Calculations on B1 HfN with PET-OMAD-S (machine-learned potential) yield a volume per atom of 11 Å3/atom. As measured, HfN (Fm-3m) has a volume of 11.53 Å³/atom (diffraction).
With PET-OMat-S (machine-learned potential), we obtain for La2O2Se (P-3m1) (-2% biaxial strain in the (0001) plane) a volume per atom of 20 Å3/atom. Experiment gives unstrained La2O2Se (P-3m1) a volume of 20.44 Å³/atom (diffraction).
Calculations on Ir5B4 (P6_3/mmc, hexagonal) (under biaxial strain of +3% in the (0001) plane) with PET-OMAD-S (machine-learned potential) yield a volume per atom of 11 Å3/atom.
Calculations on ordered AlAs0.5P0.5 (R3m, rhombohedral) with DFT-PBE yield a volume per atom of 22 Å3/atom.
Calculations on CoP (Fm-3m) with DFT (LDA) yield a volume per atom of 12 Å3/atom. In experiments on CoP (Pnma), the volume is 11.66 Å³/atom (diffraction).
Calculations on Sb2AlP3 (P3m1, trigonal) with DFT-PBE yield a volume per atom of 29 Å3/atom.
Calculations on InCoO3 (P4mm, tetragonal) (at a pressure of 6 GPa) with DFT-PBEsol yield a volume per atom of 10 Å3/atom.
With MACE-MPA-0 (machine-learned potential), we obtain for LiMg6InO8 (P4/mmm, tetragonal) (under biaxial strain of -0.75% in the (110) plane) a volume per atom of 10 Å3/atom.